First-principles data

r²SCAN run on ReMoS4, sheet, -0.8% uniaxial strain in its plane, at right angles to a shortest lattice vector finished: work function = 4.57 eV
r²SCAN run on InGa2Sb2As (space group P3m1, No. 156), at 6 GPa finished: lattice constant a = 4.208 Å, lattice constant c = 10.30 Å, density = 6.025 g/cm³, mean distance to the nearest neighbour = 2.515 Å
GGA-PBE run on NaMn2InTe4 (space group I-42m), +4.5% uniaxial strain along [110], other dimensions held finished: mean distance to the nearest neighbour = 2.820 Å, shortest distance from Na to its first shell of neighbours = 3.101 Å, longest distance from Na to its first shell of neighbours = 3.108 Å
LDA run on wurtzite CdTe finished: bulk modulus = 47 GPa [expt.: CdTe (F-43m): bulk modulus = 42.4 GPa]
PBE+D3(BJ) run on bulk Janus 3R-MoSSe finished: volume = 18.3 Å³ per atom
LDA run on Heusler Rh2CuSn, +3.6% biaxial strain in the (001) plane finished: volume = 14.5 Å³ per atom [expt.: unstrained Rh2CuSn (Fm-3m): volume = 14.51 Å³/atom (diffraction)]
r²SCAN run on L11 PtAg (space group R-3m, No. 166) finished: density of states within about 0.2 eV of the Fermi level = 0.386 states/eV per atom, mean Fermi velocity = 8.810 10⁵ m/s
SCC-DFTB (tight binding) run on hexagonal diamond Si (space group P63/mmc, No. 194), +3% biaxial strain in the (0001) plane finished: calculated smallest direct gap = 0.796 eV [expt.: unstrained Si (Fd-3m): smallest direct gap = 3.4 eV (300 K)]
PET-MAD-S 1.6 (machine-learned potential) run on CaCH2O3Cl (space group C2/m, No. 12) finished: volume = 11.8 Å³ per atom [expt.: volume = 11.88 Å³/atom (diffraction)]
PET-OMat-S (machine-learned potential) run on rock-salt GeS (space group Fm-3m) finished: energy of formation = -0.21 eV per atom [expt.: GeS (Pnma): formation enthalpy = -69 kJ/mol, or -0.358 eV/atom (298 K)]
LDA+U run on V2WTiO8 (space group Pm, No. 6) finished: net moment = 0.28 μB per atom
GGA-PBEsol run on Mo (space group Fm-3m) finished: volume = 15.6 Å³ per atom [expt.: Mo (Im-3m): volume = 15.58 Å³/atom (diffraction)]
PW91 run on ZrO2 (space group P42/nmc), +1.5% biaxial strain in the (001) plane finished: calculated smallest direct gap = 3.871 eV [expt.: ZrO2 (tetragonal, P42/nmc): smallest direct gap = 5.87 eV (film, nanostructure, 5 nm layers in Al2O3 nanolaminate, Al2O3 absorption subtracted, optical transmission and reflection)]
GGA-PBEsol run on Ir4SiGe (space group P-6m2) finished: volume = 13.9 Å³ per atom
GGA-PBEsol run on MnNi4 (space group R-3m, No. 166) finished: density of states within about 0.2 eV of the Fermi level = 1.697 states/eV per atom, spin polarisation near the Fermi level = -37.13 %, largest spin moment on one atom = 0.486 μB [expt.: Ni0.8Mn0.2 (alloy): ordered moment = 0.98 μB (for Mn, 96 K, in 20 kOe field, neutron diffuse scattering)]
PBE+D3(BJ) run on MoSeTe (space group P63mc, No. 186), -1% biaxial strain in the (0001) plane finished: energy relative to the unstrained cell = 2.744 meV/atom, mean in-plane stress, positive in tension = -1.944 GPa
WC run on Nb (space group Im-3m, No. 229) finished: density of states within about 0.2 eV of the Fermi level = 1.537 states/eV per atom, mean Fermi velocity = 5.543 10⁵ m/s
PBE+D3(BJ) run on InGa2Al2Sb5 (space group Imm2, No. 44), +1% biaxial strain in the (100) plane finished: volume = 31.0 Å³ per atom
LDA run on L12 Fe3Ni, on the lattice of Fe3Pt finished: mean Fermi velocity = 2.362 10⁵ m/s, largest spin moment on one atom = 1.728 μB
GGA-PBEsol run on Zr2PtNiGe2 (space group P-4m2, No. 115), on the lattice of Ti2PtNiGe2 finished: calculated band gap = 0.39 eV
GGA-PBEsol run on MoN2 (space group P63/mmc, No. 194) finished: elastic constant C33 = 995.5 GPa, elastic constant C44 = 224.9 GPa, Poisson's ratio (Hill average) = 0.243, longitudinal speed of sound in a polycrystal = 9.370 km/s, transverse speed of sound in a polycrystal = 5.458 km/s, elastic Debye temperature = 856.8 K
GGA-PBE run on rosiaite-type PbSb2O6, at 1.5 GPa finished: calculated band gap = 1.92 eV [expt.: PbSb2O6 (P-31m): optical gap = 3.54 eV (taking the edge as indirect, at an unstated temperature, by diffuse reflectance, on a powder)]
PET-OMAD-S (machine-learned potential) run on AgCuAl6 (space group P4/mmm, No. 123), -0.8% biaxial strain in the (001) plane finished: volume = 15.3 Å³ per atom
GGA-PBEsol run on MgS2 (space group C2/m, No. 12) finished: calculated band gap = 0.94 eV